Calculated properties

formula; space group; case; theory; remark; ε(0); experiment
K3WO3F3; R3; -; r2SCAN+D3(BJ); -; 6.6; -
SbAlO3; R3m; -; r2SCAN+D3(BJ); -; 16.4; -
ordered Mg0.75Cd0.25O; Pmmm; +0.75% uniaxial strain parallel to [100]; DFT (r2SCAN); -; 16.7; -
ordered Mg0.5Cd0.5O; R3m; at 2 gigapascals; DFT (LDA); doubtful; 8.2; -
gold iridium oxide (AuIrO2); P63/mmc; -; DFT-PBEsol; doubtful; 14.5; -
La2HfO5; C2/c; -; DFT-PBEsol; -; 24.2; -
orthorhombic magnesium silicon nitride; -; -; DFT (r2SCAN); -; 8.3; static permittivity 9.5 (powder)
ScBS3; C2/m; -; DFT (r2SCAN); -; 15.6; -
Rb2PdBr4 (rubidium tetrabromopalladate); I4/mmm; -; DFT-PBEsol; -; 5.3; -
Mg4SO3; Amm2; -; DFT (r2SCAN); -; 6.5; -
ZnO2 (zinc peroxide); Pa-3; biaxial ε_∥ = +0.5%, (110) plane; DFT (r2SCAN); -; 10.0; -
rock-salt thallium(I) iodide; -; using the TlAt cell parameters; DFT-PBEsol; -; 20.5; unstrained TlI (Cmcm): static permittivity 20.4
Ba5SSe4; Immm; +2.4% uniaxial strain along [010], other dimensions held; DFT (r2SCAN); -; 13.8; -
indium zirconium fluoride (In2ZrF6); C2/m; +2% uniaxial strain parallel to [100]; DFT (r2SCAN); -; 22.8; -
ordered In0.2Al0.8Sb; Imm2; biaxial ε_∥ = -1.5%, (001) plane; DFT (r2SCAN); -; 12.3; -
sodium lithium thallium bromide (NaLi2Tl2Br5); Cm; -; DFT (r2SCAN); -; 14.9; -